- monoclinic CdC6O2N10H8 (P21/c, #14): r2SCAN+rVV10 volume 11 Å³ per atom
- trigonal TlPt2S3 (P-3m1, #164): HSE volume 23 Å³ per atom
- rhombohedral Tl6WO12 (R-3, #148): r2SCAN+rVV10 volume 14 Å³ per atom
- rhabdophane-type CePO4: r2SCAN+rVV10 volume 16 Å³ per atom [measured: CePO4 (P21/c): volume 12.48 Å³/atom (diffraction)]
- hexagonal Nb3AsTe3 (P63/m, #176): r²SCAN volume 24 Å³ per atom
- Y8P3S4 (C2/m): r²SCAN volume 23 Å³ per atom
- Rb2Fe2TiMo6O24 (P-1): r2SCAN+U volume 16 Å³ per atom
- cubic Fe2CoGa (F-43m, #216): r²SCAN volume 12 Å³ per atom [measured: Fe2CoGa (Fm-3m): volume 11.99 Å³/atom (diffraction)]
- tetragonal MnIr8 (I4/mmm, #139): r²SCAN volume 14 Å³ per atom
- orthorhombic InCl2 (Pnna, #52): HSE volume 34 Å³ per atom
- Zr3Ni4Si4 (Immm): r²SCAN volume 15 Å³ per atom
- tetragonal CeCo9Ge4 (I4/mcm, #140): r²SCAN volume 13 Å³ per atom
- MgSnAs2 (P-4m2): r2SCAN+rVV10 volume 27 Å³ per atom
- orthorhombic AgCdF3 (Pnma, #62): r2SCAN+rVV10 volume 14 Å³ per atom
- 2H-TaSe2: optB86b-vdW volume 22 Å³ per atom [measured: volume 21.58 Å³/atom (diffraction)]
- thortveitite-type In2Ge2O7, treated as non-magnetic: r²SCAN volume 13 Å³ per atom [measured: In2Ge2O7 (C2/m): volume 12.54 Å³/atom (diffraction)]